DFT (PBEsol) predicts that a Si dopant on a vanadium site (Si_V) in tetragonal VGdO4 (space group I4_1/amd) (1/6 substitution) has a theoretical largest spacing between adjacent energy levels near the Fermi level of 2.792 eV and a theoretical ε(lowest unoccupied) − ε(highest occupied) of 0.036 eV.
SOGGA gives a (10-10)-oriented trigonal Ga2Ni2ScLa surface (space group P-3m1) (3.7 Å slab) (remark: doubtful: it includes the strain energy of another functional's geometry) a surface energy γ of 1.79 J m⁻².
In the lab, undoped TiSn2O4 (P42/mbc) shows a band gap of 1.5 eV (powder, surface photovoltage spectroscopy). HSE06 hybrid DFT gives a Mg dopant on a Sn site (MgSn) in tetragonal TiSn2O4 (space group P4_2/mbc) (1/8 substitution) a theoretical largest spacing between adjacent energy levels near the Fermi level of 2.070 eV and a theoretical ε(lowest unoccupied) − ε(highest occupied) of 2.070 eV.
mBEEF gives a (010)-oriented orthorhombic CuPtLa2Mg4 surface (space group Amm2) (10.8 Å slab) a density of states within about 0.2 eV of the Fermi energy of 0.688 states/eV per atom.
DFT (PBEsol) gives a Cl dopant on an I site (ClI) in a sheet of ZrS2I2 (1/12 substitution) an ionization energy of 6.05 eV.
HSE06 hybrid DFT gives the (11-20) surface of Mg2Au4AgAl (space group R-3m) (6.8 Å film) a theoretical Eg of 0.00 eV.
r2SCAN+D3(BJ)-ATM predicts that a (001)-oriented monoclinic BiCuO3 surface (space group P2_1/c) (12.6 Å slab) has an E_vac − E_CBM of 4.87 eV.
r2SCAN-L gives a Sc dopant on a vanadium site (Sc_V) in scheelite-type VYO4 (1/4 substitution) a net spin magnetization integrated over the cell of 2 μ_B and a max. atomic spin moment ms of 0.513 μ_B.
HSE06 hybrid DFT predicts that a (001)-oriented monoclinic VGe2O6 surface (space group C2/c) (7.8 Å slab) (remark: doubtful: the run may have ended in a false, metastable or unconverged electronic or spin state) has a WF of 7.39 eV.
HSE06 hybrid DFT predicts that HgZn4STe4 (space group I-4) has a theoretical Eg of 1.85 eV.
DFT (PBEsol) gives tetragonal ordered Mo0.5W0.5O3 (space group P4mm) an average volume per atom of 13.9 Å³/atom.
PET-OMat-S (machine-learned potential) predicts that Fe2PtNi4 (space group Cm) has an isotropic shear modulus μ (Hill approximation) of 83.18 GPa, a Young's modulus (Voigt–Reuss–Hill average) of 210.0 GPa, a Poisson's ratio (Voigt–Reuss–Hill average) of 0.263, a speed of sound (longitudinal, polycrystalline) of 4.885 km/s, a vt (polycrystal) of 2.772 km/s and a Debye characteristic temperature from elastic data of 402.3 K.